PET-OMat-S (machine-learned potential) predicts that IrCo7Ti8 [I4/mmm, no. 139] has an E_f of -0.46 eV atom⁻¹.
DFT (r2SCAN) predicts that RbLiO [Pnma] has an E_f of -1.52 eV atom⁻¹.
r2SCAN+SOC gives Zr3RuLiZn [I4/mmm] an E_f of -0.25 eV atom⁻¹.
DFT (r2SCAN) predicts that Co6Ta2B [Fm-3m, no. 225] has an E_f of -0.18 eV atom⁻¹.
DFT (r2SCAN) predicts that RuCoNiCu2Al5 [Amm2] has an E_f of -0.52 eV atom⁻¹.
DFT-PBEsol predicts that Bi5Sn2Cs6Sb [P1, no. 1] (remark: doubtful: it relaxed to a cell whose proportions differ from the given one's by over 8%) has an E_f of -0.35 eV atom⁻¹.
DFT-PBEsol gives Al3Y2S6 [C2, no. 5] an E_f of -1.28 eV atom⁻¹.
PBEsol+D3(BJ) predicts that Sr8BaAs6 [R-3, no. 148] (remark: doubtful: it includes the strain energy of another functional's geometry) has an E_f of -1.23 eV atom⁻¹.
r2SCAN+D3(BJ)-ATM predicts that TaTi2Sn2Se10 [C2/m] has an E_f of -0.84 eV atom⁻¹.
DFT-PBEsol predicts that D1a Ni4W has an E_f of -0.13 eV atom⁻¹.
DFT (r2SCAN) gives In4Ag3CuTe8 [Cm, no. 8] an E_f of -0.32 eV atom⁻¹.
SevenNet-0 (machine-learned potential) predicts that Co6BSn2 [Fm-3m] has an E_f of -0.10 eV atom⁻¹.
hybrid DFT (HSE06) predicts that Al2BAs3 [Imm2] has an E_f of -0.33 eV atom⁻¹.
PET-OMat-S (machine-learned potential) gives CuNi3Y2 [P6_3/mmc, no. 194] an E_f of -0.37 eV atom⁻¹.
MACE-MPA-0 (machine-learned potential) gives ordered W1.5Mo0.5Cr [P4/mmm, no. 123] an E_f of 0.05 eV atom⁻¹.
TM predicts that CaNiCN [P4/nmm] (remark: doubtful: it includes the strain energy of another functional's geometry) has an E_f of -0.54 eV atom⁻¹.
rVV10 predicts that a nanosheet of ScSbSe3 [P2_1/m, no. 11] (1 ML) has an E_f of -0.89 eV atom⁻¹.
hybrid DFT (HSE06) gives AlGaMgSeS2Te [P1, no. 1] an E_f of -0.99 eV atom⁻¹.
OFR2 gives AuPdTi [I4mm, no. 107] (remark: doubtful: it includes the strain energy of another functional's geometry) an E_f of -0.62 eV atom⁻¹.
hybrid DFT (HSE06) predicts that Si4As3NO2 [P1, no. 1] has an E_f of -0.89 eV atom⁻¹.
DFT (r2SCAN) predicts that Pt2ScY [Fm-3m, no. 225] has an E_f of -1.27 eV atom⁻¹.
MS-B86bl predicts that TaHf2Se6 [R-3, no. 148] (remark: doubtful: it includes the strain energy of another functional's geometry) has an E_f of -1.06 eV atom⁻¹.
DFT (r2SCAN) predicts that orthorhombic PtSi has an E_f of -0.69 eV atom⁻¹. When PtSi (Pnma) is measured, the formation enthalpy is -120 kJ/mol (298.15 K).
r2SCAN+SOC gives HfCu2Se3 [C2/m, no. 12] (remark: doubtful: it includes the strain energy of another functional's geometry) an E_f of -0.85 eV atom⁻¹.
hybrid DFT (HSE06) gives AlGaSc3N5 [Imm2, no. 44] an E_f of -1.44 eV atom⁻¹.
mBEEF predicts that CsRb2Cr3Se6 [Cm] has an E_f of -0.98 eV atom⁻¹.
DFT (r2SCAN) gives PdIrHf2 [Cmcm, no. 63] an E_f of -0.88 eV atom⁻¹.
DFT (r2SCAN) predicts that Cu4Ag3 [I4mm, no. 107] has an E_f of 0.08 eV atom⁻¹.
DFT (LDA) predicts that ZnNiLa2O6 [R-3, no. 148] (remark: doubtful: it includes the strain energy of another functional's geometry) has an E_f of -2.56 eV atom⁻¹.
rev-vdW-DF2 predicts that Ag2Au5 [C2/c, no. 15] (remark: doubtful: it includes the strain energy of another functional's geometry) has an E_f of -0.04 eV atom⁻¹.
DFT (r2SCAN) predicts that CuTiZr2 [P4/mmm, no. 123] has an E_f of -0.07 eV atom⁻¹.
r2SCAN+D3(BJ) predicts that CaPS3 [R-3] has an E_f of -1.27 eV atom⁻¹.